Simulation summary

Q: What does MACE-MPA-0 (machine-learned potential) give for trigonal GeSi3O8 (P312) (ordered P312 structure with 50% unlike-atom pairs)?
A: The volume is 16.8 Å³/atom.

Q: What does PBEsol give for a sheet of MoSeTe?
A: The theoretical E_g^dir is 1.381 eV.

Task: estimate the GFN1-xTB (tight binding) result for CuPt-ordered In2PAs (R3m) (+2% biaxial strain in the (0001) plane).
Answer: softest optical mode frequency at q = 0 (negative if unstable) 31.45 cm-1

Task: estimate the GW (G0W0@PBE) result for tetragonal Cs2SnPbI6 (P4/mmm).
Answer: theoretical E_g^dir 1.062 eV
When Cs2SnPbI6 (alloy, Pnma) is measured, the band gap is 1.35 eV (film, optical absorption onset).

Q: What does PET-MAD-S 1.6 (machine-learned potential) give for orthorhombic WTiO4 (Cmmm)?
A: The modulus of rigidity (Hill average) is 88.19 GPa and the E_VRH is 235.8 GPa.

Q: What does PBEsol give for tetragonal Nb3Mo3C4 (P4mm) ((001) biaxial strain, ε = +0.8%)?
A: The volume is 12.2 Å³/atom.

Task: estimate the MACE-MPA-0+D3(BJ) (machine-learned potential) result for tetragonal MgSn3O4 (P4mm).
Answer: bulk elastic modulus 48 GPa

Task: estimate the MS2 result for rock-salt TaC.
Answer: bulk elastic modulus 349 GPa
As measured, it has a bulk modulus of 283 GPa (rock salt, single crystal, from measured single-crystal elastic constants).